CdAl (space group R-3m), (10-10) surface, 4.3 Å film | PBE+D3 | surface energy: 0.81 J/m²
CPbSSi (space group No. 160) | revPBE+D3(BJ)+SOC | volume: 21.2 Å³ per atom
ordered Cd0.25Zn0.75O (space group No. 6), Cu at the Zn position (Cu_Zn) (site 1 of 3), on 1 of 12 sublattice sites | DFT-PBEsol | substitution energy: 2.60 eV
K2MoO4 (space group No. 2), Sr at the K position (Sr_K) (site 2 of 2), on 1 of 8 sublattice sites | DFT-PBEsol (remark: doubtful: the moment doesn't fit the electron count, so bands are partly filled on this k-mesh) | net spin moment of the cell: 0.804 μB | largest spin moment on one atom: 0.258 μB
ordered Sc0.5Ga0.5N (space group No. 156), (11-20) surface, t_film = 8.4 Å | PW91 (remark: doubtful: it includes the strain energy of another functional's geometry) | surface energy: 1.55 J/m²
FeMnO8S2 (space group No. 12) | DFT-PBE (remark: doubtful) | hole mass (harmonic mean over directions): 6.315 m_e
BN (space group P-6m2) | DFT (LDA) | volume: 8.7 Å³ per atom [measured: BN (F-43m): volume = 5.91 Å³/atom (diffraction)]
tetragonal As2BaZn2, (101) surface, t_film = 11.7 Å | DFT-PBEsol | surface energy: 0.64 J/m²